crystal  space group  system  measured  method  cell volume per atom [Å³/atom]
sillimanite (Al2SiO5)  -  -  volume 10.35 Å³/atom (diffraction)  rigid-ion Morse (force field)  10.0
BeNi2Si  P4/mmm  -  -  HSE12s  9.7
Rh5Al3  Cmmm  +1% biaxial strain in the (001) plane  -  MACE-MPA-0 (machine-learned potential)  14.0
L12 PtNi3  -  -  -  r2SCAN  11.9